ZrTa4C5 (C2/m, #12), -2.4% biaxial strain parallel to (001) by DFT-PBE => computed E_gap 0.00 eV
PdNiGe2 (P21/m), +0.5% biaxial strain in the (001) plane by DFT-PBE => computed E_gap 0.00 eV
AgMg2GaSe4 (Pmn21, #31), +1.2% biaxial strain parallel to (010) by DFT (LDA) => computed E_gap 1.31 eV
tiemannite (mercury(II) selenide), -0.75% biaxial strain parallel to (001) by r²SCAN+SOC => computed E_gap 0.00 eV [experiment: unstrained HgSe (F-43m): band gap 0.0 eV (zero-gap material)]
GeSi3C3Sn (Pm, #6), -0.8% biaxial strain parallel to (010) by WC => computed E_gap 0.00 eV
RbCuO (I4/mmm, #139), initialized in the I4/mmm phase by SCAN => computed E_gap 1.55 eV
Ba2LaSbO6 (R-3, #148), (0001) in-plane biaxial strain of +2%, no out-of-plane cell relaxation by PBE0@PBE => computed E_gap 5.91 eV
Rb2AgInCl6 double perovskite (Fm-3m) by DFT (r2SCAN) => computed E_gap 1.52 eV
Ba2HfPbO6 (P4/mmm, #123) by HSEsol => computed E_gap 1.44 eV
Ga2Al4As3Sb3 (Cm, #8) by HSE06@PBE => computed E_gap 1.00 eV
MgZnSe2 (R3m), +1.5% biaxial strain in the (0001) plane, other dimensions held by PW91 => computed E_gap 1.65 eV
Al2SiO5 (Pnnm, #58) by DFT (r2SCAN) => computed E_gap 5.66 eV [experiment: band gap 9.2 eV (andalusite, 300 K, normal-incidence specular reflectance)]
WS3 (tungsten(VI) sulfide) (P-421m, #113), pressure: 0.5 GPa by hybrid DFT (HSE06) => computed E_gap 1.24 eV
Cu3Sc2AlO6 (C2/m, #12) by PBE0 => computed E_gap 4.38 eV
KNbH3 (Pm-3m), +2% biaxial strain in the (111) plane by DFT-PBEsol => computed E_gap 0.00 eV
WMo3O12 (Pm), +1% uniaxial strain along [100] by hybrid DFT (HSE06) => computed E_gap 2.82 eV
NbTaAl6 (Cmmm, #65) by DFT (r2SCAN) => computed E_gap 0.00 eV
In3Se2S (Cm, #8), +2% biaxial strain parallel to (100) by PBEsol+D3(BJ) => computed E_gap 0.29 eV
FePd (iron palladium) (P-6m2, #187) by rVV10 => computed E_gap 0.00 eV
Si2GeO6 (C2, #5), +1.5% biaxial strain parallel to (001) by HSE06@PBE => computed E_gap 6.43 eV
PbGeSi14 (P-42m, #111) by WC => computed E_gap 0.00 eV
MgZnO2 (Pmn21, #31), uniaxially strained by -3% along [010], zero transverse strain by LAK => computed E_gap 2.57 eV [experiment: MgZnO2 (alloy, P63mc): band gap 4.5 eV (film)]
hexagonal La2O2S (P-3m1), -2.4% uniaxial strain along [0001] by HSE06@PBE => computed E_gap 4.49 eV
BiSbTe3, 2D slab by DFT-PBE => computed E_gap 0.78 eV
RuRhNiAl3 (P4mm, #99) by DFT-PBEsol => computed E_gap 0.00 eV
half-Heusler yttrium platinum bismuth, uniaxially strained by +1.6% along [001], zero transverse strain by HSE03 => computed E_gap 0.00 eV
Sn2GeTe3 (P-3m1, #164), +0.8% axial strain in the [1-100] direction by DFT-PBE (remark: doubtful: the gap is so narrow that the bands may be crossed or inverted) => computed E_gap 0.10 eV
NiZn (P4/mmm, #123), with the lattice vectors of PdZn by MS2 => computed E_gap 0.00 eV
ZnO (zinc monoxide) (F-43m, #216), (111) in-plane biaxial strain of +3%, no out-of-plane cell relaxation by GW (G₀W₀@PBE) => computed E_gap 1.41 eV [experiment: unstrained ZnO (zinc blende, F-43m): band gap 3.27 eV]
KRbFBr (Pmmm), at 1 GPa by PBE+D3 => computed E_gap 4.72 eV
GeCSe4 (C2/m, #12), pressure: 6 GPa by HSEsol => computed E_gap 0.00 eV
HgZnS2 (P3m1, #156) by DFT-PBE => computed E_gap 0.49 eV